Calculated properties

SevenNet-l3i5 (machine-learned potential) gives BeCl2 (P3121) a volume of 22 Å³ per atom. As measured, BeCl2 (Ibam) has a volume of 22.58 Å³/atom (diffraction).
GGA-PBEsol predicts that diopside (MgCaSi2O6) has a volume of 11 Å³ per atom. In experiments on it, the volume is 10.98 Å³/atom (diffraction).
r²SCAN gives Au2In (I4/mmm) (on the lattice of Au2Al) a lowest optical phonon at the zone centre (negative if imaginary) of 125.2 cm⁻¹.
GGA-PBE predicts that monoclinic BiAgPI (Pm, monoclinic) (pressurized to 1.5 GPa) has a lattice constant a of 4.125 Å, a lattice constant b of 4.108 Å, a lattice constant c of 12.96 Å, a density of 7.277 g/cm³, a mean distance to the nearest neighbour of 2.729 Å and a mean distance from the I site to its first shell of neighbours of 3.123 Å.
LDA predicts that rhombohedral Hf3SSe5 (R3, rhombohedral) ((0001) biaxial strain, ε = +0.5%) has a computed band gap of 0.5 eV.
HSE06@PBE gives trigonal ZrSSe (P3m1, trigonal) a computed band gap of 1.3 eV. When ZrSSe (P-3m1) is measured, the band gap is 1.46 eV (single crystal, n-type, approximate).
GFN1-xTB (tight binding) predicts that trigonal Ga3PAs2 (P3m1, trigonal) has a volume of 23 Å³ per atom.
GGA-PBE gives orthorhombic NiCoRuSi6 (Imm2, orthorhombic) ((001) biaxial strain, ε = -0.5%) a lattice constant a of 3.793 Å, a lattice constant b of 5.567 Å, a lattice constant c of 11.64 Å, a density of 5.230 g/cm³, a mean distance to the nearest neighbour of 2.335 Å and a shortest distance from Si to its first shell of neighbours of 2.317 Å.
PBE+D3(BJ) gives trigonal SnVS4 (P-3m1, trigonal) a magnetic moment of 0.2 μB per atom.
PET-OMat-S (machine-learned potential) gives orthorhombic NbCuCs2Se4 (Fddd, orthorhombic) a volume of 35 Å³ per atom. Experiment gives it a volume of 33.39 Å³/atom (293 K, diffraction).
r²SCAN predicts that RbNiSbO4 (R-3) has a largest spin moment on one atom of 1.680 μB.
GGA-PBEsol predicts that CuCoAl2 (I4/mmm) has a volume of 12 Å³ per atom.
GGA-PBEsol gives orthorhombic Co3Mo3Ta2 (Amm2, orthorhombic) (pressurized to 3 GPa) a volume of 14 Å³ per atom.
CHGNet 0.3.0 (machine-learned potential) predicts that trigonal NiCoTe2 (P-3m1, trigonal) has a volume of 18 Å³ per atom.
GW (G0W0@PBEsol) predicts that 4H-SiC (P63mc, hexagonal) has a computed band gap of 3.1 eV. Experimentally, it has a band gap of 3.26 eV (4H polytype).
GGA-PBEsol gives tetragonal Ni3Co3In2C2 (P-4m2, tetragonal) a volume of 11 Å³ per atom.
r²SCAN+rVV10 gives WMoS2Te2 (P-6m2) (at 2 GPa) (remark: without LO-TO splitting) a highest zone-center phonon of 411 cm⁻¹.
MACE-MPA-0 (machine-learned potential) predicts that trigonal Hg2Cd4STe5 (P3m1, trigonal) (ε = +2% along [0001], all other strain components zero) has an energy relative to the unstrained cell of 2.586 meV/atom and a uniaxial stress, positive in tension of 1.172 GPa.
GGA-PBE predicts that tetragonal ordered Hf0.25Zr0.75O2 (P-4m2, tetragonal) (remark: doubtful) has a hole mass (harmonic mean over directions) of 1.564 m_e.
PET-OMat-S (machine-learned potential) gives Mo3NbS8 (Pmm2) (remark: doubtful: it includes the strain energy of another functional's geometry) a formation energy of -0.9 eV per atom.
MACE-MPA-0 (machine-learned potential) gives Mn3Ru3In2C2 (P-4m2) a bulk modulus of 159 GPa.
GGA-PBEsol predicts that Ca2ScNbO6 (P4/mmm) (remark: doubtful) has an electron effective mass of 0.41 electron masses.
HSE gives tetragonal Ti2CO2 (I-4m2, tetragonal) a computed smallest direct gap of 1.871 eV.
GGA-PBEsol gives In2GaAlS6 (R3) a hole mass (harmonic mean over directions) of 0.655 m_e.
PBE0@PBE predicts that monoclinic In8Te3Se3S2 (Pm, monoclinic) has a computed smallest direct gap of 1.566 eV.
GGA-PBEsol gives CaSrZr2O6 (P4/mmm) (at 5 GPa) a change in volume of -2.802 %.
LDA gives trigonal AlGaInSb3 (P3m1, trigonal) (remark: doubtful: it includes the strain energy of another functional's geometry) a formation energy of -0.1 eV per atom.
PET-OMAD-S (machine-learned potential) predicts that cubic Nb (Fm-3m, cubic) (remark: doubtful: the cell is unstable against strain in DFT) has an elastic constant C11 of 6.05 GPa, an elastic constant C12 of 243.9 GPa and an elastic constant C44 of -30.12 GPa.
HSEsol predicts that Ge2VSbSe5 (P3m1) has a largest spin moment on one atom of 1.952 μB.
CHGNet 0.3.0 (machine-learned potential) gives a nanosheet of InS (+0.5% equibiaxial in-plane strain) an energy relative to the unstrained cell of 0.120 meV/atom and a mean in-plane stress, positive in tension of 0.067 N/m.
GGA-PBEsol predicts that Pb4ZnSe5 (I4/mmm) has a formation energy of -0.5 eV per atom.
PET-OMat-S (machine-learned potential) predicts that tetragonal CuAl (P4/mmm, tetragonal) (-2.25% strain applied along the [110] axis) (remark: without LO-TO splitting) has a highest zone-center phonon of 262 cm⁻¹.